Computed values

We ran r2SCAN on Mo₃HfC₂N₂ [P3m1] and found that its enthalpy of formation is -0.40 eV/atom.
When Al₃AsSb₂ [P3m1] is calculated with r2SCAN, the enthalpy of formation is -0.34 eV/atom.
We ran rVV10 on W₃HfSe₇Te [P3m1] and found that its enthalpy of formation is -0.51 eV/atom.
We ran r2SCAN+SOC on Ag₃PtSc₄ [P4/mmm] and found that its enthalpy of formation is -0.55 eV/atom.
When CaC₂N₂S₂ [C2/c] is calculated with optB88-vdW (remark: doubtful: it includes the strain energy of another functional's geometry), the enthalpy of formation is -0.61 eV/atom.
We ran optB88-vdW on Al₂CuLiSe₄ [I4̄] and found that its enthalpy of formation is -0.95 eV/atom.
We ran HSE06 on PdCuSr₂Ba₂O₄Se₂ [I4̄m2] and found that its enthalpy of formation is -1.82 eV/atom.
We ran PET-OMat-S (machine-learned potential) on WRu2Ge [P4/mmm] and found that its enthalpy of formation is -0.09 eV/atom.
When SnPb₃S₂Se₂ [Cmmm] is calculated with r2SCAN, the enthalpy of formation is -0.60 eV/atom.
We ran RPA@r2SCAN on PdYP [F4̄3m] and found that its enthalpy of formation is -1.13 eV/atom.
We ran BEEF-vdW on RhCaGe₃ [I4mm] and found that its enthalpy of formation is -0.50 eV/atom.
When IrGe [P4/nmm] is calculated with HSE06, the enthalpy of formation is -0.16 eV/atom. When IrGe (Pnma) is measured, the formation enthalpy is -66.21 kJ/mol (direct synthesis calorimetry).
When RuAs₄ [P1̄] is calculated with r2SCAN, the enthalpy of formation is -0.25 eV/atom.
When rubidium niobate [R3m] is calculated with RPA@r2SCAN, the enthalpy of formation is -2.64 eV/atom.
When Ta₂HfN [P4/nmm] is calculated with PET-OMat-S (machine-learned potential), the enthalpy of formation is -0.87 eV/atom.
We ran r2SCAN+SOC on Cd₄Sr₄SiGe₃ [I4mm] and found that its enthalpy of formation is -0.50 eV/atom.
We ran PBEsol on RhTi [P2/m] and found that its enthalpy of formation is -0.76 eV/atom. As measured, RhTi (phase not stated) has a formation enthalpy of -143 kJ/mol (calorimetry at 1400 K, high-temperature mixing calorimetry).
When Bi₃Au₄Ca₄As [Imm2] is calculated with PBEsol, the enthalpy of formation is -0.70 eV/atom.
We ran vdW-DF3-opt2 on Ru2Rh3Al5 [P4/mmm] (remark: doubtful: it includes the strain energy of another functional's geometry) and found that its enthalpy of formation is -0.93 eV/atom.
When AlInSSe [Pm] is calculated with vdW-DF2, the enthalpy of formation is -0.79 eV/atom.
We ran RPA@r2SCAN on Ag₂SrTe₂ [P3̄m1] and found that its enthalpy of formation is -0.86 eV/atom.
When SrMgOTe [P63mc] is calculated with r2SCAN+D3(BJ)-ATM, the enthalpy of formation is -2.14 eV/atom.
When Cu₇Au [Fm3̄m] is calculated with HSE06, the enthalpy of formation is -0.02 eV/atom.
When NbAu₃Se₃Te [R3m] is calculated with PET-OMAD-S (machine-learned potential), the enthalpy of formation is -0.27 eV/atom.